Calculated properties

| Compound | Space group | measured | Theory | Computed E_g^dir [eV] |
|---|---|---|---|---|
| BeHg2O3 | Imm2 | - | PBE0 | 1.122 |
| hexagonal C2 Hf1 Si1 | P6₃mc | - | HSE06 | 1.835 |
| Ga3AlN4 | P-43m | Ga3AlN4 (alloy, P63mc): band gap = 3.95 eV (film, 106 nm, 300 K, spectroscopic ellipsometry) | HSE06 | 3.639 |
| rhombohedral ordered In₀.₈Al₀.₂Sb | R3m | - | r²SCANh | 0.783 |